Simulation summary

compound & space group & theory & remark & result & lab value \\
\hline
TeI4 & I41/amd & HSE06 & it relaxed far from the starting structure & cell volume per atom 62.7 Å³/atom & - \\
CsYHgSe3 & Cmcm & PBEsol & - & a 4.213 Å; cell parameter along the b axis 15.872 Å; unit-cell parameter c 10.931 Å & a = 4.223, b = 15.839, c = 10.997 Å (153 K, diffraction, on the paper's own axes) \\
Cs2CdGe3S8 & P212121 & r2SCAN+D4 & - & cell volume per atom 28.7 Å³/atom & volume = 28.32 Å³/atom (293 K, diffraction) \\
antifluorite Rb2O & - & revTPSS & - & cell volume per atom 26.1 Å³/atom & volume = 25.52 Å³/atom (diffraction) \\
cubic diamond (C) & - & PBEsol & - & TO(Γ) frequency 1306 1/cm; longitudinal-optical (LO) phonon frequency at the Brillouin zone center 1306 1/cm & zone-centre TO phonon = 1332 cm⁻¹ (diamond, 300 K, Raman), zone-centre LO phonon = 1333 cm⁻¹ (diamond) \\
perovskite GdMnO3 & - & PBE+U & - & a 5.952 Å; cell parameter along the b axis 7.509 Å; unit-cell parameter c 5.398 Å & a = 5.866, b = 7.431, c = 5.318 Å (diffraction, on the paper's own axes) \\
LiN3 & C2/m & PBE+D3 & - & theoretical electronic band gap 3.60 eV & - \\
K2CuNbS4 & Fddd & r2SCAN+rVV10 & - & ΔE_f -1.23 eV per atom & - \\